Simulation summary

With GFN1-xTB (tight binding), we obtain for MgAg₆Cl₈ (space group No. 225) (ε_biax = -1.6% in the (110) plane) a volume of 21.9 Å³ per atom.
With DFT-PBE, we obtain for cesium auride (space group No. 221) a hole mass (harmonic mean over directions) of 0.221 m_e.
With DFT-PBEsol, we obtain for Cu₂InGaO₄ (space group No. 164) (remark: doubtful) a static permittivity of 10.1.
Calculations on MoIr (space group No. 166) with MACE-MPA-0 (machine-learned potential) yield a bulk modulus of 300 GPa.
Calculations on MgS (space group P63mc) with hybrid DFT (HSE06) yield a calculated smallest direct gap of 4.559 eV.
Calculations on RuIr (space group Pm-3m) with r²SCAN+rVV10 yield a net moment of 1.15 μB per atom.
Calculations on IrPdSi2 (space group Pmm2) with PET-OMat-S (machine-learned potential) (remark: doubtful: it relaxed to a cell whose proportions differ from the given one's by over 8%) yield a lowest optical phonon at the zone centre (negative if imaginary) of 122.2 cm⁻¹.
With PBE+D3(BJ), we obtain for ScB₃N₄ (space group No. 25) (lattice fixed to that of AlB₃N₄) a mean distance to the nearest neighbour of 1.489 Å and a mean distance from the Sc site to its 3 nearest neighbours of 1.756 Å.
With HSE06@PBE, we obtain for Cs3CdCl5 (space group I4/mcm) a calculated smallest direct gap of 5.004 eV.
Calculations on a free-standing 2D crystal of WMoSe₄ with DFT-PBE yield a calculated band gap of 1.45 eV.
Calculations on hafnium titanate (space group No. 11) with DFT-PBE yield a volume of 11.0 Å³ per atom.
With MACE-MPA-0 (machine-learned potential), we obtain for VTa₂C₃ (space group No. 164) a bulk modulus of 328 GPa.
Calculations on TiVCo₂Si₂ (space group No. 31) with PET-MAD-S 1.6 (machine-learned potential) yield a volume of 12.2 Å³ per atom.
With vdW-DF-C09, we obtain for Fe₇CoPdNi₅ (space group No. 99) a net moment of 1.64 μB per atom.
Calculations on SnGe₄STe₄ (space group No. 160) with rev-vdW-DF2 yield a mean electron mass of 0.27 electron masses.
With PBE0, we obtain for CdZn₃Te₄ (space group No. 156) (uniaxial strain ∥ [0001]: +0.5%) a calculated band gap of 2.31 eV.
Calculations on ZrWS₄ (space group No. 10) with rVV10 yield an energy of formation of -1.09 eV per atom.
Calculations on SrHfBi₂Sb₄ (space group No. 123) (ε_biax = +2% in the (001) plane) with DFT-PBEsol (remark: doubtful) yield a density of states at the Fermi level of 0.570 states/eV per atom and an energy relative to the unstrained cell of 1.909 meV/atom.
Calculations on rocksalt chromium nitride with DFT-PBEsol (remark: not the ground state) yield a density of 6.580 g/cm³, a mean distance to the nearest neighbour of 2.027 Å, a lattice constant a of 4.054 Å and a mean distance from the Cr site to its 6 nearest neighbours of 2.027 Å. When it is measured, the density is 6.1 g/cm³ (B1, X-ray density) and a = 4.14 Å (cubic B1 rocksalt, paramagnetic, 300 K).
Calculations on Hg2Ta2O7 (space group Fd-3m) with MACE-MPA-0 (machine-learned potential) yield a bulk modulus of 151 GPa.
With r²SCAN+D3(BJ), we obtain for Mg₃CdZn₄O₈ (space group No. 6) (under +1.5% shear between [001] and [010]) a mean electron mass of 0.25 electron masses.
Calculations on RbYCr2O6 (space group P4/mmm) with HSEsol yield a net moment of 0.40 μB per atom.
Calculations on Rh2O3(II)-type indium oxide with DFT (r2SCAN) yield a lattice constant a of 7.991 Å, a lattice constant b of 5.527 Å, a lattice constant c of 5.622 Å, a density of 7.427 g/cm³, a mean distance to the nearest neighbour of 2.146 Å and a shortest distance from In to another atom of 2.139 Å. Experimentally, it has a = 7.929, b = 5.482, c = 5.59 Å (powder, on the paper's own axes). Experimentally, In2O3 (cubic, Ia-3) has a density of 7.18 g/cm³ (298 K).
With DFT (r2SCAN), we obtain for Ta₃W₂N₅ (space group No. 38) (lattice fixed to that of Ta₃Nb₂N₅) a calculated band gap of 0.00 eV.
With DFT-PBEsol, we obtain for MnPtNiGe (space group F-43m) a density of 11.90 g/cm³, a mean distance to the nearest neighbour of 2.585 Å, a lattice constant a of 5.971 Å and a mean distance from the Pt site to its 8 nearest neighbours of 2.585 Å.
Calculations on nonacobalt octasulfide (space group No. 225) (ε_biax = +1.5% in the (110) plane) with revTPSS yield a density of states within about 0.4 eV of the Fermi level of 0.452 states/eV per atom.
With GFN1-xTB (tight binding), we obtain for GeSi7 (space group R3m) a hole mass (harmonic mean over directions) of 0.284 m_e.
Calculations on NbW (space group No. 221) with DFT-PBE yield a bulk modulus of 240 GPa.
With MACE-MPA-0 (machine-learned potential), we obtain for Sr₂ZrTiO₆ (space group No. 38) (starting from the monoclinic Cm structure) a volume of 13.8 Å³ per atom.
Calculations on LiBeAs (space group No. 129) (ε_biax = +0.75% in the (110) plane) with r²SCAN+D3(BJ) (remark: doubtful: the cell isn't fully relaxed) yield a volume of 14.1 Å³ per atom. When unstrained LiBeAs (P4/nmm) is measured, the volume is 14.57 Å³/atom (diffraction).
With vdW-DF-cx, we obtain for Sn4SSe3 (space group Pm) a volume of 26.3 Å³ per atom.
With vdW-DF-C09, we obtain for SrB6 (space group Pm-3m) (-2.4% uniaxial strain along [110]) (remark: without LO-TO splitting) a top optical phonon of 1278 cm⁻¹.